{"compound": "alpha-B2O3", "system": "P3121 before optimization", "method": "PBEsol+D3(BJ)", "volume [Å3/atom]": 8.5, "experiment": "volume 9.05 Å³/atom (diffraction)"}
{"compound": "BaYBi", "space_group": "I4/mmm", "method": "PET-MAD-S 1.6 (machine-learned potential)", "isotropic shear modulus μ (Hill approximation) [GPa]": 17.14, "E_VRH [GPa]": 44.08, "elastic tensor component C11 [GPa]": 52.57, "elastic tensor component C12 [GPa]": 27.99, "elastic tensor component C13 [GPa]": 20.63, "elastic tensor component C33 [GPa]": 65.82}
{"compound": "CdHg3ZnSe5", "space_group": "Imm2", "method": "PET-MAD-S 1.6 (machine-learned potential)", "remark": "without LO-TO splitting", "highest optical phonon frequency at Γ [cm⁻¹]": 200}
{"compound": "C7H3F2N", "space_group": "P21/m, monoclinic", "system": "external pressure of 3 GPa", "method": "rVV10", "calculated minimum direct band gap [eV]": 3.030}